Calculated properties

According to r²SCAN+rVV10, K5Cu3Br9 [I4mm] has a calculated minimum direct band gap of 0.37 eV.
At the HSE06 level, β-lithium phosphate shows a volume of 9.6 A^3/atom. In the lab, it shows a volume of 9.72 Å³/atom (diffraction).